Computed values

L12 Co3Ti (Pm-3m), under biaxial strain of -2.4% in the (111) plane by MACE-MPA-0 (machine-learned potential) → softest optical mode frequency at q = 0 (negative if unstable) 158.2 1/cm
InNaO2 (R3m) by HSE → calculated electronic band gap 3.44 eV; vs experiment: InNaO2 (R-3m): band gap = 3.85 eV (powder, diffuse reflectance)
Cu3Au-type Cu3Pt by GGA-PBEsol → electronic density of states near the Fermi level (within about 0.2 eV) 0.497 states/eV per atom, Fermi velocity averaged over the Fermi surface 5.492 10⁵ m/s
ZnCoMn2 (P4mm), ε_biax = +1.5% in the (100) plane, all other strains zero by PET-OMat-S (machine-learned potential) (remark: without LO-TO splitting) → highest-frequency Γ mode without LO–TO splitting 242 1/cm